KBOC [R3m], on the r2SCAN structure by G0W0 from PBE -> calculated band gap 8.62 eV
W [Im-3m] by revPBE -> isotropic shear modulus 148 GPa, isotropic Young's modulus 382 GPa, isotropic Poisson's ratio 0.287, elastic constant C11 510 GPa, elastic constant C12 192 GPa, elastic constant C13 192 GPa [measured: shear modulus 160 GPa (isotropic-solid value), Young's modulus 415 GPa (bcc), Poisson's ratio 0.29 (bcc), C11 501 GPa (bcc), C12 206 GPa (single crystal)]
1T-HfTe2 [P-3m1] by LAK -> lattice constant a 4.075 Å, lattice constant c 7.118 Å [measured: a = 3.949, c = 6.651 Å (octahedral coordination)]
C40 niobium disilicide by r2SCAN+D3 -> formation energy -0.59 eV/atom [measured: formation enthalpy -134.2 kJ/mol, or -0.4636 eV/atom]
ferrous bromide [P-3m1] by PBE+U -> formation energy -0.76 eV/atom [measured: formation enthalpy -250 kJ/mol, or -0.864 eV/atom (298 K)]
Rh₂VSn [I4/mmm] by HSE06+D3 (remark: in its own antiferromagnetic order) -> magnetic moment 0.00 μB/atom
Cs3Sb2Br9 [P-3m1] by DFT (PBEsol) -> formation energy -1.19 eV/atom
alpha-lithium metaborate by LAK -> lattice constant a 5.798 Å, lattice constant b 4.361 Å, lattice constant c 6.438 Å, cell angle β 114.33 degrees [measured: a = 5.853, b = 4.346 Å (monoclinic, infinite BO2 chains, single crystal, P2_1/c setting, single-crystal XRD, on the paper's own axes)]
antifluorite K2Se [Fm-3m], on the r2SCAN+rVV10 structure by HSE06 with spin-orbit coupling -> calculated least direct gap 3.09 eV
rock-salt europium(II) telluride [Fm-3m] by LAK -> spin moment of Eu 6.93 μB [measured: ordered moment 6.94 μB (NaCl type, for Eu, extrapolated to 0 K)]
zircon-type holmium vanadate by r2SCAN+D3 -> formation energy -3.33 eV/atom
lutetium nickel borocarbide [I4/mmm] by rev-vdW-DF2 -> volume 10.5 Å³/atom
CrVO4-type indium orthovanadate by HSEsol -> calculated band gap 4.88 eV
chalcopyrite CuGaTe2 [I-42d] by vdW-DF3-opt2 -> isotropic shear modulus 24.2 GPa, isotropic Young's modulus 62.6 GPa, isotropic Poisson's ratio 0.296, elastic constant C11 71.7 GPa, elastic constant C12 41.1 GPa, elastic constant C13 40.6 GPa [measured: Young's modulus 60.4 GPa (chalcopyrite, ultrasound)]
D-type erbium sesquisulfide, on the r2SCAN structure by an optimally tuned hybrid (remark: 4f levels left out) -> calculated least direct gap 2.85 eV [measured: band gap 2.58 eV (monoclinic, single crystal)]
CePt2 [Fd-3m] by BEEF-vdW -> volume 20.1 Å³/atom
TmNi2B2C [I4/mmm] by rVV10 -> longitudinal speed of sound 5.88 km/s, transverse speed of sound 2.98 km/s, Debye temperature 444 K [measured: TmNi2B2C (phase not stated): Debye temperature 320 K (1.5 to 400 K, calorimetric, specific heat)]
zinc-blende HgSe [F-43m] by DFT (r2SCAN) -> TO phonon at Γ 115 cm⁻¹ [measured: zone-centre TO phonon 130 cm⁻¹ (zinc blende, 298 K, resonance Raman scattering)]
trirutile magnesium ditantalate by HSEsol -> calculated band gap 4.45 eV [measured: band gap 4.28 eV (absorption edge in optical transmission)]
V [Im-3m] by AM05 -> elastic constant C33 293 GPa, elastic constant C44 23.1 GPa, elastic constant C66 23.1 GPa [measured: C44 42 GPa (single crystal)]
copper(I) chromite [R-3m] by DFT (LDA) -> volume 9.8 Å³/atom [measured: volume 10.91 Å³/atom (diffraction)]
rock-salt hafnium monocarbide [Fm-3m] by optB86b-vdW -> volume 12.4 Å³/atom
BaTe₄O₉ [C2/c] by BLYP -> calculated band gap 3.00 eV
lithium gallium sulfide [Pna2₁], on the r2SCAN structure by HISS -> calculated least direct gap 4.80 eV [measured: band gap 4.15 eV]
rock-salt yttrium monoantimonide [Fm-3m] by rev-vdW-DF2 -> formation energy -1.22 eV/atom [measured: formation enthalpy -53 kcal/mol (NaCl type)]
Cu₃SbSe₄ [I-42m] by AM05 -> isotropic shear modulus 22.4 GPa, isotropic Young's modulus 60.4 GPa, isotropic Poisson's ratio 0.347, elastic constant C11 86.1 GPa, elastic constant C12 56.6 GPa, elastic constant C13 56.1 GPa [measured: shear modulus 19 GPa (298 K), Young's modulus 53 GPa (298 K), Poisson's ratio 0.3 (polycrystal, 96.6% dense, 295 K, from measured sound velocities)]
zirconium(III) iodide [Pmmn] by DFT (r2SCAN) -> cohesive energy 3.50 eV per atom
CdI2-type zirconium(IV) selenide, on the r2SCAN+rVV10 structure by r2SCANh -> calculated band gap 1.09 eV [measured: band gap 1.2 eV]
cubic dimagnesium germanide by r2SCAN+D3 -> electronic permittivity 12.8 [measured: electronic permittivity 13.9]
calcium boride [Pm-3m] by SCAN -> formation energy -0.46 eV/atom [measured: formation enthalpy -28.6 kcal/mol (298 K)]
SmPd₂Al₃ [P6/mmm] by DFT (r2SCAN) -> formation energy -0.90 eV/atom
Bi12GeO20 [I23] by SCAN -> formation energy -1.22 eV/atom